Calculated properties

compound & space group & theory & volume [Å³/atom] & expt. \\
\hline
Ni$_3$Sn & Pmmn & DFT-PBE & 13.0 & Ni3Sn (Fm-3m): volume = 13.37 Å³/atom (diffraction) \\
HfTeH$_2$ & P4/mmm & DFT-PBE & 21.0 & - \\
ordered Si$_{0.25}$Ge$_{0.75}$O$_2$ & C2 & DFT-PBE & 15.5 & - \\
ordered AlAs$_{0.5}$P$_{0.5}$ & P3m1 & SevenNet-0+D3(BJ) (machine-learned potential) & 21.5 & - \\
cubic PTO & Pm$\bar{3}$m & SevenNet-0 (machine-learned potential) & 12.5 & PbTiO3 (P4mm): volume = 12.63 Å³/atom (diffraction) \\
KAgSb$_2$S$_4$ & C2 & DFT-r2SCAN & 27.6 & - \\
tungsten phosphide & I4$_1$md & DFT-PBE & 14.8 & WP (Pnma): volume = 14.39 Å³/atom (diffraction) \\
dicopper antimonide & P4/nmm & PET-MAD-S 1.6 (machine-learned potential) & 16.1 & volume = 16.28 Å³/atom (diffraction) \\
cassiterite (stannic oxide) & - & PET-OMAD-S (machine-learned potential) & 12.2 & volume = 11.91 Å³/atom (diffraction) \\
Th$_4$CdCu & I422 & SevenNet-0 (machine-learned potential) & 28.0 & - \\
Be2SeS & P-4m2 & DFT-PBE & 15.9 & - \\
BaSrHfTiO6 & Pmmm & SevenNet-0 (machine-learned potential) & 13.6 & - \\